First-principles data

BeWO4 (I-4, No. 82); hybrid DFT (HSE06); calculated smallest direct band-gap energy E_g,dir 6.48 eV
hexagonal GaTe; HSE06+D3; calculated smallest direct band-gap energy E_g,dir 1.46 eV; crystal density 5.69 g/cm3; E_compound − E_competing phases 7 meV/atom [experiment: GaTe (P63/mmc): smallest direct gap = 1.45 eV (film, optical transmission); GaTe (monoclinic, C2/m): density = 5.44 g/cm³]
ScAl5C4O (R3m, No. 160); r2SCAN+rVV10; calculated smallest direct band-gap energy E_g,dir 1.63 eV
LaYAl2O6 (Pmc21); hybrid DFT (HSE06); calculated smallest direct band-gap energy E_g,dir 6.53 eV; crystal density 5.95 g/cm3; E_compound − E_competing phases 27 meV/atom
BeIn6As4Se4 (P-42m); r2SCAN+rVV10; calculated smallest direct band-gap energy E_g,dir 0.68 eV
Sn2TeSe (Pmc21, No. 26); hybrid DFT (HSE06); calculated smallest direct band-gap energy E_g,dir 1.11 eV
ScNb3O6 (R32); hybrid DFT (HSE06); calculated smallest direct band-gap energy E_g,dir 2.11 eV; calculated SOC-corrected band gap 1.71 eV
Ag2InBTe4 (I-4, No. 82); hybrid DFT (HSE06); calculated smallest direct band-gap energy E_g,dir 1.48 eV
V2WO8 (Cm); hybrid DFT (HSE06); calculated smallest direct band-gap energy E_g,dir 2.95 eV
LaSmO2Te (P3m1, No. 156); hybrid DFT (HSE06) (remark: 4f levels left out); calculated smallest direct band-gap energy E_g,dir 1.98 eV
KCd3InTe5 (P213, No. 198); hybrid DFT (HSE06); calculated smallest direct band-gap energy E_g,dir 2.41 eV; crystal density 4.42 g/cm3; E_compound − E_competing phases 122 meV/atom
NaTaO2 (P63/mmc); hybrid DFT (HSE06); calculated smallest direct band-gap energy E_g,dir 2.38 eV
Sr3CaB8O16 (P-1); hybrid DFT (HSE06); calculated smallest direct band-gap energy E_g,dir 7.48 eV
RaBa11Te4O24 (I41/a, No. 88); hybrid DFT (HSE06); calculated smallest direct band-gap energy E_g,dir 5.12 eV
Bi2SnS4 (P63mc); hybrid DFT (HSE06); calculated smallest direct band-gap energy E_g,dir 1.12 eV
Si2B2O7 (Pmn21, No. 31); hybrid DFT (HSE06); calculated smallest direct band-gap energy E_g,dir 8.33 eV
MgZnSc3SbS8 (P21/m, No. 11); hybrid DFT (HSE06); calculated smallest direct band-gap energy E_g,dir 2.16 eV; crystal density 3.27 g/cm3; E_compound − E_competing phases 67 meV/atom
Bi2SiTe4 (R-3m, No. 166); HSE06+D3; calculated smallest direct band-gap energy E_g,dir 0.66 eV; crystal density 7.67 g/cm3; E_compound − E_competing phases 105 meV/atom
RbTl2LaSeS2 (P21/m, No. 11); hybrid DFT (HSE06); calculated smallest direct band-gap energy E_g,dir 2.11 eV
YRuWO6 (Pna21); hybrid DFT (HSE06); calculated smallest direct band-gap energy E_g,dir 1.59 eV
RbTaO3 (Fd-3m, No. 227); DFT (r2SCAN); calculated smallest direct band-gap energy E_g,dir 3.97 eV
Gd2W3O12 (Pbcn, No. 60); hybrid DFT (HSE06); calculated smallest direct band-gap energy E_g,dir 6.24 eV; calculated SOC-corrected band gap 6.15 eV
ZrP2O6S (I-42d, No. 122); hybrid DFT (HSE06); calculated smallest direct band-gap energy E_g,dir 3.44 eV; calculated SOC-corrected band gap 3.39 eV
YTa2O5N (Pc, No. 7); DFT (r2SCAN); calculated smallest direct band-gap energy E_g,dir 3.32 eV
BaLuAgTe3 (Cmcm); hybrid DFT (HSE06); calculated smallest direct band-gap energy E_g,dir 1.71 eV
Ge2TeSe (R3m, No. 160); hybrid DFT (HSE06); calculated smallest direct band-gap energy E_g,dir 0.98 eV; crystal density 5.71 g/cm3; E_compound − E_competing phases 64 meV/atom
TlInF6 (P1, No. 1); DFT (r2SCAN); calculated smallest direct band-gap energy E_g,dir 2.82 eV
Ca2RhVO6 (P21/c, No. 14); r2SCANh; calculated smallest direct band-gap energy E_g,dir 1.44 eV; crystal density 5.08 g/cm3; E_compound − E_competing phases 77 meV/atom
Na2Ca5Si4S8 (P-3m1); hybrid DFT (HSE06); calculated smallest direct band-gap energy E_g,dir 1.51 eV
Ag2InBO4 (I-4, No. 82); hybrid DFT (HSE06); calculated smallest direct band-gap energy E_g,dir 1.76 eV
K8Ni3H12Br2 (Pm-3m); hybrid DFT (HSE06); calculated smallest direct band-gap energy E_g,dir 3.64 eV
Si2OS3 (R-3, No. 148); hybrid DFT (HSE06); calculated smallest direct band-gap energy E_g,dir 5.18 eV